[PET-OMat-S (machine-learned potential)] SbBP2 (space group R3m) (remark: without LO-TO splitting): highest zone-center phonon frequency = 620 cm-1
[DFT (PBEsol)] ordered Ge1.5Si1.5C (space group Pmm2), +1.2% biaxial strain in the (001) plane (remark: doubtful): energy relative to the unstrained cell = 2.371 meV/atom
[SevenNet-l3i5 (machine-learned potential)] GeSc2Se2Te2 (space group I-4m2): volume = 26.7 Å³/atom
[MACE-MPA-0+D3(BJ) (machine-learned potential)] Al5P2As3 (space group R3m): lowest optical phonon at the zone centre (negative if imaginary) = 55.62 cm⁻¹
[PBE+U] CsVW2O9 (space group Cccm): lattice constant a = 7.387 Å, lattice constant b = 12.93 Å, lattice constant c = 7.671 Å
[DFT (LDA)] In2Sb2SeTe5 (space group Cm), on the lattice of Bi2Sb2SeTe5 (remark: doubtful): density of states within about 0.2 eV of the Fermi level = 0.247 states/eV per atom
[DFT (PBE)] Mn3Ir2Al3 (space group P-6m2), +1% uniaxial strain along [0001]: density of states within about 0.2 eV of the Fermi level = 0.610 states/eV per atom, spin polarisation near the Fermi level = -31.68 %, largest spin moment on one atom = 3.394 μB, energy relative to the unstrained cell = 0.944 meV/atom, uniaxial stress, positive in tension = 2.081 GPa
[DFT (PBE)] TiTaAl4 (space group Amm2), +2% biaxial strain in the (010) plane: density of states within about 0.2 eV of the Fermi level = 0.455 states/eV per atom, energy relative to the unstrained cell = 8.935 meV/atom, mean in-plane stress, positive in tension = 4.223 GPa
[DFT (PBE)] BaTiSb2 (space group I4/mmm): density = 5.689 g/cm³, mean distance to the nearest neighbour = 3.078 Å, lattice constant a = 4.453 Å, lattice constant c = 25.24 Å, mean distance from the Ti site to its 4 nearest neighbours = 2.795 Å
[DFT (PBE)] CrFe2Ni (space group P4mm): density = 8.164 g/cm³, lattice constant a = 2.438 Å, lattice constant c = 7.613 Å, mean distance from the Cr site to its 12 nearest neighbours = 2.522 Å
[PET-MAD-S 1.6 (machine-learned potential)] MgPbS2 (space group R3m): formation energy = -1.03 eV/atom
[PET-OMAD-S+D3(BJ) (machine-learned potential)] wurtzite CdTe (space group P63mc): shear modulus (Hill average) = 12.50 GPa, Young's modulus (Hill average) = 34.30 GPa, elastic constant C11 = 61.28 GPa, elastic constant C12 = 38.91 GPa, elastic constant C13 = 32.30 GPa, elastic constant C33 = 72.79 GPa; vs lab value: CdTe (F-43m): shear modulus = 14.2 GPa; CdTe (zincblende, F-43m): Young's modulus = 37 GPa
[DFT (PBE)] CaCdZn10 (space group P6/mmm): volume = 17.7 Å³/atom
[DFT (LDA)] PbSiF6 (space group R-3), +1% biaxial strain in the (10-10) plane, other dimensions held: mean distance to the nearest neighbour = 1.781 Å, shortest distance from Pb to its first shell of neighbours = 2.460 Å, longest distance from Pb to its first shell of neighbours = 2.467 Å
[DFT (PBE)] ZnGa2Te4 (space group Ama2): energy relative to the I-4 order = 13.38 meV/atom
[PET-OMat-S (machine-learned potential)] zinc blende GaBi: shear modulus (Hill average) = 18.56 GPa, Young's modulus (Hill average) = 47.45 GPa, elastic constant C11 = 52.40 GPa, elastic constant C12 = 27.33 GPa, elastic constant C44 = 24.15 GPa, Poisson's ratio (Hill average) = 0.278
[PET-OMAD-S (machine-learned potential)] wurtzite InSb, +2% biaxial strain in the (0001) plane, other dimensions held: lowest optical phonon at the zone centre (negative if imaginary) = 32.96 cm⁻¹
[HSE06@PBE] CaMg2Sb2 (space group P-3m1): calculated band gap = 1.44 eV
[DFT (PBEsol)] FeCo2Pt (space group P-6m2), on the lattice of FeCo2Ni: mean Fermi velocity = 2.532 10⁵ m/s, spin polarisation near the Fermi level = 25.40 %, largest spin moment on one atom = 1.164 μB, Drude plasma energy (mean over directions) = 5.947 eV, Drude plasma energy (in the basal plane) = 6.427 eV, Drude plasma energy (along c) = 4.847 eV
[DFT (PBE)] wurtzite AlSb, -4.5% biaxial strain in the (0001) plane: volume = 28.1 Å³/atom; vs lab value: unstrained AlSb (F-43m): volume = 28.86 Å³/atom (diffraction)
[MEAM (force field)] MnFeNi6 (space group Pmm2): lowest optical phonon at the zone centre (negative if imaginary) = 140.5 cm⁻¹
[PBEsol+D3(BJ)] Cs2NaLaCl6 (space group I4/mmm): calculated band gap = 4.80 eV
[DFT (PBE)] PbSi5N8 (space group R-3m), +1.5% biaxial strain in the (0001) plane: mean in-plane stress, positive in tension = 8.485 GPa
[DFT (PBEsol)] Ti3Co3GeSi2 (space group P-62m): density of states within about 0.2 eV of the Fermi level = 0.745 states/eV per atom, shear modulus (Hill average) = 101.3 GPa, Young's modulus (Hill average) = 259.1 GPa, elastic constant C11 = 315.6 GPa, elastic constant C12 = 120.3 GPa, elastic constant C13 = 147.1 GPa